formula, symmetry, system, theory, remark, volume [Å³/atom], observed
SnGe, P3m1, at 4.5 GPa, r2SCAN-L, -, 27.1, -
magnesium nickel phosphide MgNiP, #187, -, SevenNet-0 (machine-learned potential), -, 14.9, -
Ba4C2CuNaO10, #121, at 12 GPa, mBEEF, -, 13.1, -
lead tin mercury telluride Pb3Sn2HgTe6, #12, -, MACE-MPA-0 (machine-learned potential), -, 33.5, -
V2S3, R-3c, -, PET-MAD-S 1.6 (machine-learned potential), -, 15.5, -
Cd4STe5Zn2, #156, -, GGA-PBEsol, -, 30.5, -
cesium lithium mercury selenide CsLiHgSe2, #119, -, rSCAN, -, 28.9, -
RhS2Te, #12, +0.8% biaxial strain in the (001) plane, HSE06 hybrid DFT, -, 21.2, -
Be2MgS2Se, #9, -1.2% uniaxial strain along [001], r2SCAN+D4, -, 17.6, -
calcium tin oxide CaSnO3, #161, -, HSE06 hybrid DFT, -, 12.6, CaSnO3 (Pm-3m): volume = 10.97 Å³/atom (diffraction)
Ga2Al3P4As, Imm2, +2.4% biaxial strain in the (010) plane, r2SCAN meta-GGA, -, 21.6, -
titanium molybdenum silicide Ti2MoSi2, #12, -, PET-MAD-S 1.6 (machine-learned potential), doubtful: it relaxed to a cell whose proportions differ from the given one's by over 8%, 14.7, -